When Sn$_{4}$NiMn (P4/mmm) is calculated with PET-OMat-S (machine-learned potential) (remark: not the ground state), the volume is 21.5 Å³/atom.
We ran PET-OMAD-S (machine-learned potential) on GaAl4SbAs4 (Imm2) and found that its volume is 23.9 Å³/atom.
When TaLi$_{7}$O$_{6}$ (R3) is calculated with DFT-LDA, the volume is 8.8 Å³/atom.
We ran r²SCAN+rVV10 on SnSi$_{4}$C$_{3}$Ge$_{2}$ (Imm2) ((100)-plane biaxial strain: +0.5%) and found that its volume is 16.1 Å³/atom.
We ran rVV10 on C$_{13}$H$_{12}$N$_{2}$O$_{2}$ (P$\bar{1}$) ((001)-plane biaxial strain: +2.4%) and found that its volume is 9.4 Å³/atom. In experiments on unstrained C13H12N2O2 (P-1), the volume is 10.06 Å³/atom (298 K, diffraction).
When CrPt2In (P4/mmm) (+1.2% biaxial strain in the (001) plane) is calculated with MACE-MPA-0 (machine-learned potential), the volume is 16.6 Å³/atom.
When Rb3TaTe4 (I-43m) (+2.4% biaxial strain in the (001) plane) is calculated with SevenNet-0 (machine-learned potential), the volume is 43.7 Å³/atom.
When C$_{6}$H$_{4}$Te$_{4}$ (P2$_{1}$/c) is calculated with HSE06+D3, the volume is 19.0 Å³/atom.